At the HSE12s+SOC level, PtCs2S2 (Immm) (remark: without LO-TO splitting) shows a highest optical phonon frequency at Γ of 347 cm-1.

According to DFT (r2SCAN), GaZn2Sc3 (P-3m1) (under biaxial strain of +1.6% in the (0001) plane) (remark: without LO-TO splitting) has a highest optical phonon frequency at Γ of 237 cm-1.

According to PET-OMAD-S (machine-learned potential), OsSi4As4 (P1) (remark: without LO-TO splitting) has a highest optical phonon frequency at Γ of 446 cm-1.

According to rVV10, RuZrBr6 (P31m) (remark: without LO-TO splitting) has a highest optical phonon frequency at Γ of 242 cm-1.

According to r2SCAN+D3(BJ), CuLuO2 (P63/mmc) (remark: without LO-TO splitting) has a highest optical phonon frequency at Γ of 751 cm-1.

At the DFT (r2SCAN) level, HfGeO4 (Pmmm) (remark: without LO-TO splitting) shows a highest optical phonon frequency at Γ of 899 cm-1.

According to Stillinger-Weber (force field), Hg2Zn2STe3 (R3m) (remark: without LO-TO splitting) has a highest optical phonon frequency at Γ of 392 cm-1.

At the DFT (r2SCAN) level, Cd2Hg4STe5 (P3m1) (+0.5% uniaxial strain along [1-100]) (remark: without LO-TO splitting) shows a highest optical phonon frequency at Γ of 262 cm-1.

According to DFT (LDA), AuCd-type IrMo (-3% uniaxial deformation along [001]) (remark: without LO-TO splitting) has a highest optical phonon frequency at Γ of 254 cm-1.

According to DFT-PBEsol, HgCdS2 (I-42d) (remark: without LO-TO splitting) has a highest optical phonon frequency at Γ of 286 cm-1.

According to DFT (r2SCAN), SnSr4Te5 (I4/mmm) (remark: without LO-TO splitting) has a highest optical phonon frequency at Γ of 141 cm-1.

According to SevenNet-l3i5 (machine-learned potential), C40 VSi2 (applied [11-20]–[1-100] shear of +1.5%) (remark: without LO-TO splitting) has a highest optical phonon frequency at Γ of 399 cm-1.

According to r2SCAN+D3(BJ), TaWS2Se2 (P-6m2) (remark: without LO-TO splitting) has a highest optical phonon frequency at Γ of 417 cm-1.

At the GFN1-xTB (tight binding) level, SnSi3 (P-3m1) (remark: without LO-TO splitting) shows a highest optical phonon frequency at Γ of 458 cm-1.

According to PET-OMat-S (machine-learned potential), ZnRu3 (P-6m2) (remark: without LO-TO splitting) has a highest optical phonon frequency at Γ of 282 cm-1.

According to r2SCAN+rVV10, Mo2WSe2Te4 (P3m1) (+2% (0001) biaxial strain, out-of-plane dimension fixed) (remark: without LO-TO splitting) has a highest optical phonon frequency at Γ of 294 cm-1.

According to hybrid DFT (HSE06), RhZr2Mg (P4mm) (under 1.5 GPa pressure) (remark: without LO-TO splitting) has a highest optical phonon frequency at Γ of 292 cm-1.

At the SevenNet-0 (machine-learned potential) level, In2SbGaAlAs5 (Cm) (remark: without LO-TO splitting) shows a highest optical phonon frequency at Γ of 293 cm-1.

At the r2SCAN+D3(BJ) level, Bi3SbSe2Te4 (R3m) (remark: without LO-TO splitting) shows a highest optical phonon frequency at Γ of 175 cm-1.

At the DFT-PBEsol level, In6Zr3HfMg2 (I4mm) (under 1.5 GPa pressure) (remark: without LO-TO splitting) shows a highest optical phonon frequency at Γ of 236 cm-1.

At the PET-MAD-S 1.6 (machine-learned potential) level, Ca4AsSe2Cl (I4/mmm) (remark: without LO-TO splitting) shows a highest optical phonon frequency at Γ of 218 cm-1.

According to DFT-PBEsol, L12 FeNi3 (remark: without LO-TO splitting) has a highest optical phonon frequency at Γ of 288 cm-1.

At the DFT (r2SCAN) level, GaNb2C MAX phase (P63/mmc) (under biaxial strain of +1.5% in the (0001) plane) (remark: without LO-TO splitting) shows a highest optical phonon frequency at Γ of 615 cm-1.

According to DFT (r2SCAN), Sc2MgO4 (Fd-3m) (remark: without LO-TO splitting) has a highest optical phonon frequency at Γ of 629 cm-1.

According to DFT-PBEsol, W2MoN6 (C222) (under 1 GPa pressure) (remark: without LO-TO splitting) has a highest optical phonon frequency at Γ of 1182 cm-1.

According to vdW-DF2, InSe (C2/m) (-3% uniaxial strain along [001]) (remark: without LO-TO splitting) has a highest optical phonon frequency at Γ of 188 cm-1. Experiment gives unstrained InSe (gamma (layered), R3m) a highest zone-centre phonon of 227 cm⁻¹ (Raman).

According to DFT-PBEsol, AuNa2KSe2 (Pnnm) (remark: without LO-TO splitting) has a highest optical phonon frequency at Γ of 238 cm-1.

According to DFT (r2SCAN), CsCl-type RhIn (Pm-3m) (-1.6% biaxial strain in the (110) plane) (remark: without LO-TO splitting) has a highest optical phonon frequency at Γ of 200 cm-1.

According to DFT (r2SCAN), Mo2Ti3Si2C7 (R3m) (-2.25% (0001) biaxial strain, out-of-plane dimension fixed) (remark: without LO-TO splitting) has a highest optical phonon frequency at Γ of 854 cm-1.

At the DFT (r2SCAN) level, BiLaO2Se (I4mm) (in the LaBiO2Te lattice) (remark: without LO-TO splitting) shows a highest optical phonon frequency at Γ of 397 cm-1.

According to hybrid DFT (HSE06), Mo2Ti3 (R-3m) (under biaxial strain of +2% in the (0001) plane) (remark: without LO-TO splitting) has a highest optical phonon frequency at Γ of 262 cm-1.

At the hybrid DFT (HSE06) level, InGaAl3Sb5 (Imm2) (remark: without LO-TO splitting) shows a highest optical phonon frequency at Γ of 337 cm-1.